Calculated properties

According to DFT (PBEsol), NaAl2S3I (Cm) (-2.25% biaxial strain in the (001) plane, other dimensions held) has a strain energy per atom of 6.313 meV per atom and a mean in-plane normal stress in the tension-positive convention of -1.801 GPa.

At the DFT (r2SCAN) level, HfPdNiAl (P63mc) shows a N(E) within ~0.2 eV of EF of 0.551 states/eV per atom.

According to hybrid DFT (HSE06), Au2ZnGeS4 (I-42m) has a heat of formation of -0.28 eV/atom.

According to rSCAN, Nb3Rh (Fm-3m) has a N(E) within ~0.2 eV of EF of 0.616 states/eV per atom and an average vF of 3.759 10⁵ m/s.

According to DFT (PBEsol), RuSi (Immm) (remark: without LO-TO splitting) has a highest phonon wavenumber at q = 0 (without LO–TO splitting) of 492 cm^-1.

According to hybrid DFT (HSE06), ordered Zr0.5Ti0.5NiGe (R3m) has a calculated bandgap of 0.82 eV.

According to M08-SO, 1T-HfSe2 (P-3m1) (-0.75% biaxial strain in the (0001) plane) has a calculated direct gap Eg,dir of 4.499 eV. In the lab, unstrained HfSe2 (1T, P-3m1) shows a smallest direct gap of 2.02 eV (reflectivity).

At the DFT (PBEsol) level, Ga4P3As (P-43m) (remark: without LO-TO splitting) shows a highest phonon wavenumber at q = 0 (without LO–TO splitting) of 350 cm^-1.

At the DFT (LDA) level, SrLa2Se4 (Fd-3m) (remark: doubtful: it includes the strain energy of another functional's geometry) shows a heat of formation of -1.88 eV/atom.

At the PET-OMAD-S (machine-learned potential) level, SrSnP (P4/nmm) shows a cell volume per atom of 27.7 A^3/atom.

According to DFT (PBEsol), BaMg2Se2S (Imm2) has a highest Γ-point phonon frequency of the simulation cell of 304.7 cm^-1 and an energy of mixing ΔE_mix (reference states: BaMg2S3 and BaMg2Se3, both in space group Immm) of 0.714 meV per atom.

According to DFT (PBEsol), BaMg2SeS2 (Immm) (+3% uniaxial strain along [001], other dimensions held) (remark: without LO-TO splitting) has a highest phonon wavenumber at q = 0 (without LO–TO splitting) of 281 cm^-1.